First-principles data

Crystal; Space group; Case; experiment; Functional; Remark; Result
Ga2TeSe; P3m1; isolated sheet, 1-layer; -; PBE+D3(BJ); -; cleavage energy 0.31 J/m2
SnSi; Pmma; -; -; DFT (PBE); -; mean atomic volume 27.5 A^3/atom
c-boron monoarsenide; -; As_i^{0}, 54 atoms per supercell; -; DFT (PBE); -; largest displacement of a host atom 0.841 Å
ZnMgSiGeO6; R3; -; -; HSEsol; -; calculated E_g 5.17 eV
alpha-titanium nitride iodide; -; isolated sheet, 1-layer; -; SCAN; -; E_vac − E_VBM 5.47 eV
BN (boron nitride); P-6m2; -; BN (hexagonal, P63/mmc): formation enthalpy -254.4 kJ/mol (298 K); SCAN; doubtful: it includes the strain energy of another functional's geometry; enthalpy of formation -1.45 eV atom⁻¹
FeAs2; Pnnm; (010) surface, 17.6 Å film; -; DFT (PBE); doubtful; vacuum work function 4.77 eV
Al6ZrHf; Cmcm; -; -; DFT (PBE); -; mean atomic volume 17.3 A^3/atom
AlB2P3; P3m1; (11-20) surface, 6.8 Å film; -; RPBE; -; E_vac − E_VBM 5.18 eV
AlSb (aluminium antimonide); -; slab model of the (110) surface, ~8 Å thick; -; PBEsol+D3(BJ); -; electronic DOS in a window of about ±0.2 eV centered on the Fermi energy 0.400 states/eV per atom
Ti4CN; I-4m2; -; -; DFT-LDA; -; electronic DOS in a window of about ±0.2 eV centered on the Fermi energy 0.518 states/eV per atom
SbBiSeTe2; R3m; isolated sheet, 3L; -; PET-OMat-S+D3(BJ) (machine-learned potential); -; cleavage energy 0.41 J/m2
Ni2GeSi; -; (100) film, about 9 Å thick, with V for the outermost Ge; -; DFT (PBEsol); -; "electronic DOS in a window of about ±0.2 eV centered on the Fermi energy 0.719 states/eV per atom; spin polarization around the Fermi energy 45.80 %; maximum spin magnetic moment on a single atom 1.540 Bohr magnetons"
HfGeSi4N8; Pm; -; -; MACE-MPA-0+D3(BJ) (machine-learned potential); -; enthalpy of formation -1.06 eV atom⁻¹
CaCo2As2; I4/mmm; (101) surface, 3.7 Å film; -; r2SCAN meta-GGA; doubtful: it includes the strain energy of another functional's geometry; γ_surf 1.08 J/m2
MgCdSTe; P3m1; (11-20) surface plane, 6.5 Å slab; -; DFT (PBEsol); -; "average nearest-neighbour interatomic distance 2.506 Å; distance between the top and bottom atomic planes of the slab 4.970 Å; minimum atomic pair distance r_min 2.368 Å"
Hf3ZrN4; Imm2; (100) surface, 6.2 Å film; -; DFT-LDA; -; electronic DOS in a window of about ±0.2 eV centered on the Fermi energy 0.617 states/eV per atom
Al6SbPAs4; Cm; -; -; r2SCAN meta-GGA; doubtful: it includes the strain energy of another functional's geometry; enthalpy of mixing ΔH_mix from the Imm2 end members Al3PAs2 and Al3SbAs2 10.58 meV atom⁻¹
Co2RhRu; P4/mmm; -; -; optB88-vdW; doubtful: it includes the strain energy of another functional's geometry; enthalpy of formation 0.11 eV atom⁻¹
Sb3In2; P-3m1; (10-11) surface, 14.3 Å film; -; DFT (PBE); -; "average nearest-neighbour interatomic distance 3.008 Å; distance between the top and bottom atomic planes of the slab 13.02 Å; minimum atomic pair distance r_min 2.872 Å"
MoWS4; Pmma; -; MoWS4 (alloy, P63/mmc): band gap 1.4 eV (photoluminescence at ambient conditions); TPSS; -; calculated E_g 0.89 eV
TiO2; Pnma; (001) surface, 18.0 Å film; TiO2 (rutile, P42/mnm): electron affinity 4 eV (single crystal, derived from Au barrier height, assuming effective mass 9 m0, Au Schottky barrier); SCAN; -; CBM depth below vacuum 3.87 eV
PbSn3Se4; Pm-3m; Cu_Sn, 1 out of 12; -; DFT (PBEsol); -; "length of lattice vector a 5.937 Å; ⟨d_NN⟩ (dopant site, 6-fold coordination) 2.774 Å; volume change per atom -2.817 %"
SnSiGe2; R3m; In_Si (site 2 of 2), 1 out of 8; -; DFT (PBEsol); -; electronic DOS in a window of about ±0.4 eV centered on the Fermi energy 0.121 states/eV per atom